First-principles data

crystal & symmetry & case & method & atomic volume [Å3/atom] & expt. \\
\hline
monoclinic Sn₂Ge₃SSe₄ & Cm & +0.5% (001) biaxial strain & PBEsol & 23.5 & - \\
anti-NiAs-type niobium(III) nitride & - & - & PBE & 10.7 & volume 10.55 Å³/atom (diffraction) \\
GaAl2N3 & Cm & Cm order with 39% unlike pairs & MACE-MPA-0 (machine-learned potential) & 11.0 & - \\
trigonal ordered Cd₀.₅Hg₀.₅Te & P3m1 & - & r2SCAN & 35.4 & - \\
cubic KLaHfTiO₆ & F4̄3m & at 9 GPa & SevenNet-l3i5 (machine-learned potential) & 12.5 & - \\
trigonal Pd₉In₂Sn & P3̄m1 & - & WC & 15.9 & - \\
tetragonal Pt₆AgIn & P4/mmm & -1% (110) biaxial strain & MACE-MPA-0 (machine-learned potential) & 16.1 & - \\
LaLuO3 & P-3m1 & at 1.5 GPa & MACE-MPA-0+D3(BJ) (machine-learned potential) & 14.0 & - \\